hexagonal B2Co3Sc (P6/mmm, hexagonal), under uniaxial strain of +3% in the [11-20] direction
functional: DFT-LDA
computed VBM–CBM gap: 0.00 eV

trigonal Lu5O9Y (P3m1, trigonal)
functional: DFT (PBEsol)
softest optical mode frequency at q = 0 (negative if unstable): 48.98 1/cm
orientationally averaged electronic relative permittivity εr,∞: 4.609
directionally averaged lattice thermal conductivity κL at 300 K: 3.009 W/(m·K)
lattice thermal conductivity perpendicular to the c axis at 300 K: 3.214 W/(m·K)
lattice thermal conductivity κL along c at 300 K: 2.599 W/(m·K)
mean κ_lat of the monoisotopic crystal at T = 300 K: 3.010 W/(m·K)

rhombohedral CHfNNb (R3m, rhombohedral)
functional: DFT (PBEsol)
average volume per atom: 11.3 A^3/atom

tetragonal MnSe (I-4m2, tetragonal)
functional: DFT-LDA
average volume per atom: 22.5 A^3/atom
measured: MnSe (P63mc): volume = 24.70 Å³/atom (diffraction)

monoclinic As3PSi2Sr2 (C2, monoclinic)
functional: HISS
polycrystalline longitudinal sound velocity: 4.545 km/s
speed of sound (shear waves, polycrystal): 2.335 km/s
Debye characteristic temperature from elastic data: 267.4 K

NbAl2 (Cmmm)
functional: PET-OMat-S (machine-learned potential)
average volume per atom: 16.3 A^3/atom

orthorhombic CNZr4 (Cmmm, orthorhombic), (010) plane strained biaxially by -1%
functional: hybrid DFT (HSE06)
average volume per atom: 16.2 A^3/atom

cubic Y2O3 (Ia-3)
functional: SevenNet-l3i5 (machine-learned potential)
remark: without LO-TO splitting
top zone-centre optical mode: 567 1/cm
measured: highest zone-centre phonon = 592 cm⁻¹ (powder, Raman)

C15 TaV2 (Fd-3m, cubic)
functional: PET-OMAD-S (machine-learned potential)
formation energy: -0.09 eV/atom

orthorhombic H3K2Rb (Immm, orthorhombic)
functional: DFT (PBEsol)
formation energy: -0.15 eV/atom

tetragonal Co2PtSc (P4/mmm, tetragonal), at 10 GPa
functional: PBEsol+SOC
N(E) within ~0.2 eV of EF: 1.140 states/eV per atom
maximum spin magnetic moment on a single atom: 1.395 μ_B
largest magnitude of the atomic orbital moment μL: 0.101 μ_B

rhombohedral Ag2AlLa (R-3m, rhombohedral)
functional: DFT (PBEsol)
average volume per atom: 22.0 A^3/atom